1. CuPS<sub>3</sub> in P4<sub>2</sub>/mnm, at 6 GPa: r²SCAN+D4 calculated smallest valence-to-conduction band gap at the same k-point 1.371 eV; vs experiment: CuPS3 (P42/mnm) at ambient pressure: band gap 2.2 eV (298 K, UV-vis diffuse reflectance)
2. Na<sub>2</sub>Ge<sub>2</sub>O<sub>5</sub> in C2/m: PBEsol cell volume per atom 13 Å³/atom
3. ZrSnBr<sub>8</sub> in P2: HSE06+BSE E<sub>b</sub> (lowest direct exciton) 1.343 eV, first bright exciton energy E<sub>X</sub> 2.195 eV
4. HfIrSi<sub>2</sub> in Pmn2<sub>1</sub>: PBEsol resistivity ρ at 300 K 81 μΩ cm
5. Hf2TiAl in P4/mmm: PBEsol lowest ω<sub>opt</sub>(Γ) (< 0 if imaginary) 129.1 cm-1, e-ph resistivity at room temperature (I ∥ ab) 38.30 μΩ cm, e-ph resistivity at room temperature (I ∥ c) 39.54 μΩ cm, λ<sub>ep</sub> 0.418, electronic mean free path ℓ at room temperature 3.962 nm
6. Au<sub>2</sub>CdSiSe<sub>3</sub>Te in Cm: PBEsol bulk modulus B<sub>0</sub> 38 GPa
7. Pt2Ni2CuRu3 in Fmmm, +2% biaxial strain in the (001) plane: PBEsol lowest ω<sub>opt</sub>(Γ) (< 0 if imaginary) 65.33 cm-1
8. AlSb, biaxially strained by -3.6% in the (001) plane: PBEsol calculated smallest valence-to-conduction band gap at the same k-point 1.570 eV; vs experiment: unstrained AlSb (F-43m): smallest direct gap 2.22 eV (300 K, optical)
9. AgTeF<sub>6</sub> in Fm-3m: r²SCAN-L formation energy -1.8 eV per atom
10. AuCd-type MoPt: OFR2 cell volume per atom 15 Å³/atom
11. BeZnGe<sub>2</sub>As<sub>4</sub> in I-4, under uniaxial strain of +1% in the [110] direction, other dimensions fixed: r²SCAN (remark: without LO-TO splitting) highest phonon wavenumber at q = 0 (without LO–TO splitting) 499 cm-1
12. PdNiSn in P4<sub>2</sub>/mmc, using the CuNiSn cell parameters: AM05 net magnetization 0.0 μB per atom
13. Ca<sub>2</sub>GeTe<sub>3</sub> in P-3m1: r²SCAN (remark: without LO-TO splitting) highest phonon wavenumber at q = 0 (without LO–TO splitting) 224 cm-1
14. Co2NiPt3Cu6 in C2/m: SevenNet-0 (machine-learned potential) G<sub>Hill</sub> 45.73 GPa, Hill Young's modulus E<sub>H</sub> 126.6 GPa, maximum zone-centre phonon frequency ω<sub>max</sub> of the modelled cell 251.8 cm-1, mixing energy relative to CoPtCu<sub>2</sub> and NiPtCu<sub>2</sub> in the R-3m structure 7.801 meV atom⁻¹, Poisson's ratio (Voigt–Reuss–Hill average) 0.385, longitudinal sound velocity v<sub>l</sub> (polycrystalline) 4.475 km/s
15. NiCu<sub>2</sub> in P-3m1: LDA cell volume per atom 11 Å³/atom
16. Cu2GeSTeSe in P21: r²SCAN (remark: doubtful: the gap is so narrow that the bands may be inverted) hole eff. mass (directional harmonic avg.) 0.686 mₑ
17. VTaCSe2 in P3m1: rev-vdW-DF2 formation energy -0.8 eV per atom
18. trirutile MgTa<sub>2</sub>O<sub>6</sub>, +0.8% strain applied along the [110] axis: MACE-MPA-0+D3(BJ) (machine-learned potential) lowest ω<sub>opt</sub>(Γ) (< 0 if imaginary) 31.56 cm-1
19. SrCaMgTeO<sub>6</sub> in Cm: SevenNet-0+D3(BJ) (machine-learned potential) θ<sub>D</sub>^el 475.9 K
20. Fe3CoNi2 in Pmmm: PET-OMat-S (machine-learned potential) formation energy 0.0 eV per atom
21. TaZr<sub>2</sub>Mo<sub>5</sub> in I4/mmm: HSE06 calculated VBM–CBM gap 0.0 eV
22. SrO<sub>2</sub> in Immm, using the CaO<sub>2</sub> cell parameters: r²SCAN+D4 calculated smallest valence-to-conduction band gap at the same k-point 2.877 eV
23. Sc<sub>2</sub>CAs in P6<sub>3</sub>/mmc: r²SCAN D(E) averaged from about 0.2 eV below to about 0.2 eV above E<sub>F</sub> 0.227 states/eV per atom
24. Na<sub>2</sub>YAgI<sub>2</sub>Br<sub>4</sub> in P1: PBEsol electron effective mass 0.94 mₑ
25. Zn<sub>2</sub>GeO<sub>4</sub> in I-42m: r²SCAN (remark: without LO-TO splitting) highest phonon wavenumber at q = 0 (without LO–TO splitting) 757 cm-1; vs experiment: Zn2GeO4 (R-3): highest zone-centre phonon 802 cm⁻¹ (micro-Raman)
26. TaNbMo<sub>2</sub> in C2/m: r²SCAN+D3(BJ)-ATM+SOC calculated VBM–CBM gap 0.0 eV
27. CsKSeS in P3m1: PBEsol (remark: doubtful: two programs disagree under PBEsol) hole eff. mass (directional harmonic avg.) 2.559 mₑ
28. Zn5S2Te3 in Imm2: N12 calculated smallest valence-to-conduction band gap at the same k-point 1.038 eV
29. NbCdI<sub>4</sub> in C2/m: optB88-vdW (remark: doubtful: the cells may be in different spin or electronic states, so their differences needn't come from the stated change) cell volume per atom 35 Å³/atom
30. CaSnN2 in I-42d: HSE06 lowest ω<sub>opt</sub>(Γ) (< 0 if imaginary) 157.0 cm-1
31. KInCl<sub>4</sub> in I-4: MS2 hole eff. mass (directional harmonic avg.) 1.534 mₑ
32. Sc<sub>3</sub>AlN<sub>4</sub> in Pm-3m, at 8 GPa: HSE06 calculated smallest valence-to-conduction band gap at the same k-point 1.379 eV